| crystal | symmetry | functional | volume [Å^3/atom] | observed |
|---|---|---|---|---|
| Rb₂SiP₂ | Ibam | r²SCAN+rVV10 | 29.2 | - |
| K₃SbTe₃ | P2₁3 | r²SCAN+rVV10 | 39.1 | volume 40.09 Å³/atom (diffraction) |